DFT results

3C-SiC, (111) in-plane biaxial strain of -2% | PBEsol | mean atomic volume 10 Å³ per atom [expt.: unstrained SiC (F-43m): volume = 10.35 Å³/atom (diffraction)]
NdMn2Cu3Pb (Pnma) | PBE | mean atomic volume 18 Å³ per atom
MgCd7S6Se2 (P3m1) | PBEsol | mean atomic volume 25 Å³ per atom
CaSc2NbO6 (R32), at 3 GPa | PET-OMat-S (machine-learned potential) | mean atomic volume 12 Å³ per atom
AuBr (I41/amd), pressure: 6 GPa | MACE-MPA-0 (machine-learned potential) | mean atomic volume 25 Å³ per atom [expt.: AuBr (I41/amd) at ambient pressure: volume = 27.85 Å³/atom (diffraction)]
double perovskite Cs2AgInF6, +3% uniaxial deformation along [001] | MACE-MPA-0 (machine-learned potential) | mean atomic volume 20 Å³ per atom
Mg2Sn3O5 (I-4m2), pressure: 12 GPa | PET-OMat-S (machine-learned potential) | mean atomic volume 14 Å³ per atom
AgNO3 (R3c) | PBE | mean atomic volume 14 Å³ per atom [expt.: AgNO3 (Pbca): volume = 12.97 Å³/atom (diffraction)]
ordered In0.5Al0.5N (P3m1) | LDA | mean atomic volume 13 Å³ per atom
Gd3Cu8Al (P63/mmc) | PBE+U | mean atomic volume 17 Å³ per atom
YTe (P-6m2) | MACE-MPA-0 (machine-learned potential) | mean atomic volume 29 Å³ per atom [expt.: YTe (Fm-3m): volume = 28.57 Å³/atom (diffraction)]
TiNiCu (I4mm), -1% uniaxial deformation along [110] | vdW-DF2 | mean atomic volume 14 Å³ per atom
AuCuGa2O4 (P-6m2), pressure: 3 GPa | r2SCAN | mean atomic volume 11 Å³ per atom
Ga5BP6 (Cm) | PET-MAD-S 1.6 (machine-learned potential) | mean atomic volume 19 Å³ per atom
HfZrTi2O8 (Pmmm), (001) in-plane biaxial strain of -1% | PET-OMat-S (machine-learned potential) | mean atomic volume 12 Å³ per atom
CSiO4 (Cmmm) | PBEsol | mean atomic volume 7 Å³ per atom